DFT results

crystal, space group, theory, result, experiment
KTaW2O9, Cm, r2SCAN, ρ 6.90 g/cm^3; signed distance to the hull of all other phases (positive above) 44 meV per atom; crystal binding energy relative to isolated atoms 6.40 eV atom⁻¹, -
K2TlCl3, Cmmm, "r2SCAN, of the electrons alone, at long wavelengths", birefringence Δn 0.057; refractive index (RI) 1.825, -
Ca4Ga2N3H, P4mm, r2SCAN+rVV10, heat of formation -0.87 eV atom⁻¹, -
K2Ba2O3, I213, r2SCAN, heat of formation -2.03 eV atom⁻¹, -
PbSb2O6-type calcium metaantimonate, -, "a calculation of effective masses (r2SCAN on HSE06's structure, without spin-orbit coupling)", average hole effective mass 4.78 m_e; DOS effective mass of electrons m_de 0.42 m_e; m*_e along the lightest axis 0.38 m_e; effective electron mass m_n* in the direction of largest mass 0.56 m_e; energy separation to the next conduction band at the CBM 3.13 eV; DOS effective mass m_d* for holes 7.53 m_e, -
1H-CaAlSi, P-6m2, r2SCAN+rVV10, "max. eigenvalue of the ω_p tensor 4.72 eV; ħω_p,max − ħω_p,min 1.18 eV", -
LiCu9Zn7Al2, R3m, r2SCAN, volume 12.6 Å3/atom, -
Ir4GaGe3, Pm, PBEsol, logarithmically averaged phonon energy ħω_log 10.3 meV; λ_L (clean limit) 49 nm; superconducting coherence length in the clean limit 325 nm; spread of SC gap Δ(k) over the FS 61 %; λ_ep⟨(ħω)²⟩ 117 meV², -
NaGe2N3, Cmc21, r2SCAN, theoretical Kane energy parameter of the lowest vertical band-to-band transition 2.98 eV, -
YZrBi, I4/mmm, r2SCAN+rVV10, volume 26.3 Å3/atom, -
γ-CuI, F-43m, r2SCAN+D4, electron band mass 0.19 m_e, electron mass = 0.3 m_e (quoted handbook value)
KLuZnPo3, Cmcm, HSE06, theoretical energy gap 1.50 eV, -